DFT results

Compound & Symmetry & Functional & Result & measured \\
\hline
CrBi$_{2}$SiO$_{8}$ & P2$_{1}$/m, monoclinic & HSE06 & theoretical minimum direct energy gap 3.12 eV & - \\
AlGaO$_{3}$ & Pna2$_{1}$, orthorhombic & HSE06 & theoretical minimum direct energy gap 5.46 eV; theoretical E$_{g}$^SOC 5.45 eV & AlGaO3 (alloy, R-3c): band gap = 6.45 eV (film, XPS energy-loss onset) \\
BaBON & R3c & HSE06 & theoretical minimum direct energy gap 4.13 eV; theoretical E$_{g}$^SOC 4.11 eV; density 4.79 g/cc; formation energy ΔE$_{cp}$ relative to the most competing phases 37 meV per atom & - \\
Sn$_{2}$Mg$_{25}$As$_{14}$ & P1, triclinic & HSE06 & theoretical minimum direct energy gap 1.20 eV & - \\
Al4Sn3Ta3S20 & P1 & r²SCAN & theoretical minimum direct energy gap 0.84 eV; theoretical E$_{g}$^SOC 0.81 eV & - \\
Sc$_{2}$Cs$_{3}$H$_{9}$ & R$\bar{3}$c, rhombohedral & HSE06 & theoretical minimum direct energy gap 4.08 eV; theoretical E$_{g}$^SOC 3.86 eV & - \\
sodium sulfite (Na$_{2}$SO$_{3}$) & P$\bar{3}$, trigonal & HSE06 & theoretical minimum direct energy gap 6.72 eV & - \\
InNaGeO$_{4}$ & Pnma, orthorhombic & HSE06 & theoretical minimum direct energy gap 4.06 eV; theoretical E$_{g}$^SOC 4.06 eV & - \\
MnCa$_{2}$N$_{2}$ & C2/m, monoclinic & HSE06 & theoretical minimum direct energy gap 0.65 eV & - \\
Ca4V2O9 & P21/c & HSE06 & theoretical minimum direct energy gap 4.21 eV & - \\
Ba$_{4}$As$_{2}$Se & I$\bar{4}$2d, tetragonal & r²SCAN & theoretical minimum direct energy gap 1.53 eV & - \\
Pd$_{3}$Fr$_{2}$Se$_{4}$ & Fmmm, orthorhombic & HSE06 & theoretical minimum direct energy gap 2.16 eV; theoretical E$_{g}$^SOC 1.84 eV & - \\
W$_{2}$BiSe$_{3}$SBr$_{2}$Cl & C2, monoclinic & HSEsol & theoretical minimum direct energy gap 1.97 eV; density 6.60 g/cc; formation energy ΔE$_{cp}$ relative to the most competing phases 30 meV per atom & - \\
AgGeSiP$_{3}$ & Cm, monoclinic & HSE06 & theoretical minimum direct energy gap 0.40 eV; theoretical E$_{g}$^SOC 0.31 eV & - \\
Na$_{3}$LiMgS$_{3}$O$_{12}$ & Ia$\bar{3}$, cubic & r²SCAN & theoretical minimum direct energy gap 6.20 eV & - \\
hcp xenon & P6$_{3}$/mmc, hexagonal & HSE06 & theoretical minimum direct energy gap 7.38 eV & Xe (Fm-3m): band gap = 9.3 eV (exciton series limit in absorption and reflection) \\
HfSb$_{2}$O$_{5}$ & Pbcn, orthorhombic & HSE06 & theoretical minimum direct energy gap 3.36 eV; theoretical E$_{g}$^SOC 3.23 eV; density 6.60 g/cc; formation energy ΔE$_{cp}$ relative to the most competing phases 90 meV per atom & - \\
yellow indium(I) chloride & - & HSE06 & theoretical minimum direct energy gap 2.62 eV & - \\
YF3 & Pm-3m & r²SCAN & theoretical minimum direct energy gap 8.41 eV & - \\
RbAgIn2Zr2F16 & P-1 & HSE06 & theoretical minimum direct energy gap 5.05 eV; theoretical E$_{g}$^SOC 4.89 eV; density 5.09 g/cc; formation energy ΔE$_{cp}$ relative to the most competing phases 19 meV per atom & - \\
SrGeB$_{2}$O$_{6}$ & R$\bar{3}$, rhombohedral & HSE06 & theoretical minimum direct energy gap 6.88 eV & - \\
ZrLa$_{2}$CaO$_{6}$ & P2$_{1}$/c, monoclinic & HSE06 & theoretical minimum direct energy gap 6.20 eV; density 5.77 g/cc; formation energy ΔE$_{cp}$ relative to the most competing phases 6 meV per atom & - \\
Na$_{6}$Si$_{2}$H$_{5}$S$_{4}$F & C2, monoclinic & HSE06 & theoretical minimum direct energy gap 4.94 eV; density 1.85 g/cc; formation energy ΔE$_{cp}$ relative to the most competing phases 55 meV per atom & - \\
calcium thiosilicate (Ca$_{2}$SiS$_{4}$) & P2$_{1}$, monoclinic & HSE06 & theoretical minimum direct energy gap 4.06 eV & - \\